Q: What does MACE-MPA-0 (machine-learned potential) give for wurtzite CdTe (space group P63mc) (started as wurtzite)?
A: The elastic constant C44 is 9.92 GPa, the Poisson's ratio (Hill average) is 0.342, the longitudinal speed of sound in a polycrystal is 3.002 km/s, the transverse speed of sound in a polycrystal is 1.472 km/s and the elastic Debye temperature is 147.9 K.
Measurements on CdTe (F-43m) find a Poisson's ratio of 0.4 and a longitudinal speed of sound of 3.08 km/s. Measurements on CdTe (sphalerite, F-43m) find a Debye temperature of 163 K (0 K). Measurements on CdTe (zincblende, F-43m) find a transverse speed of sound of 1.7 km/s (300 K).

Task: estimate the PBE result for a sheet of Zr3VS8.
Answer: work function 5.86 eV

Q: What does LDA give for CuSnO2 (space group P4/nmm) (lattice parameters set to CdSnO2 values)?
A: The density of states within about 0.2 eV of the Fermi level is 0.491 states/eV per atom.

Q: What does PBEsol give for AlAsO4 (space group I-4) (-1.6% biaxial strain in the (001) plane)?
A: The strain normal to the (001) plane is 1.142 %.

Task: estimate the r2SCAN result for ordered Co2Si0.25Ge0.75 (space group P-6m2) (under 5 GPa).
Answer: change in volume -2.036 %

Q: What does MEAM (force field) give for TiN?
A: The volume is 9.5 Å³ per atom.
In experiments on it, the volume is 9.49 Å³/atom (diffraction).

Task: estimate the LDA result for SnSi3C4 (space group P-43m) (-2.4% uniaxial strain along [111]).
Answer: lowest optical phonon at the zone centre (negative if imaginary) 222.0 cm⁻¹, mean electronic relative permittivity 7.831 and long-wavelength refractive index (mean over directions) 2.798

Q: What does BLYP give for ordered In0.5Ga0.25Al0.25N (space group Cm) (+2.25% [100] uniaxial strain, lateral dimensions fixed)?
A: The mean electron mass is 0.11 electron masses.

Task: estimate the MACE-MPA-0 (machine-learned potential) result for ordered Cd0.25Hg0.25Zn0.5Se (space group P3m1) ((11-20) in-plane biaxial strain of +2%).
Answer: volume 27.6 Å³ per atom

Task: estimate the PBE+D2 result for SbSBr (space group Pnma) ((001) in-plane biaxial strain of +2.25%).
Answer: theoretical band gap 1.56 eV
Measurements on unstrained SbSBr (Pnma) find an optical gap of 2.2 eV (approximate, light absorption).

Q: What does HSE06 give for Lu2YSc3O9 (space group P3m1) ((0001) in-plane biaxial strain of -3%)?
A: The theoretical smallest direct gap is 5.747 eV.

Task: estimate the PBEsol result for a 2D sheet of ordered SnS1.5Se0.5.
Answer: hole mass (harmonic mean over directions) 0.442 m_e

Task: estimate the PBE result for anatase-type SnO2 ((100) in-plane biaxial strain of -3%) (remark: doubtful).
Answer: hole mass (harmonic mean over directions) 2.802 m_e

Q: What does PBE give for PrFe5Ge (space group P63/mmc)?
A: The volume is 14.7 Å³ per atom.

Q: What does PBEsol give for DyAuGe (space group P63mc)?
A: The energy of formation is -0.88 eV per atom.

Q: What does PBE give for Mg3P2 (space group P-3m1)?
A: The hole mass (harmonic mean over directions) is 0.306 m_e.